compound	space group	theory	bulk modulus [GPa]	observed
ordered CoNiGe0.5Si1.5	Pm	MACE-MPA-0 (machine-learned potential)	165	-
half-Heusler TiNiGe	F-43m	GGA-PBE	145	-
InSc2YN4	R-3m	GGA-PBEsol	191	-
MgAg	R-3m	GGA-PBEsol	70	MgAg (Pm-3m): bulk modulus 66.2 GPa (single crystal, 250 K, adiabatic)
ZnCd2STe2	P3m1	GGA-PBE	40	-
L12 Ni3Pt	Pm-3m	SevenNet-l3i5 (machine-learned potential)	212	-
SiGe3	P-4m2	DFT-LDA	79	-
YScN2	P4/mmm	DFT-LDA	199	-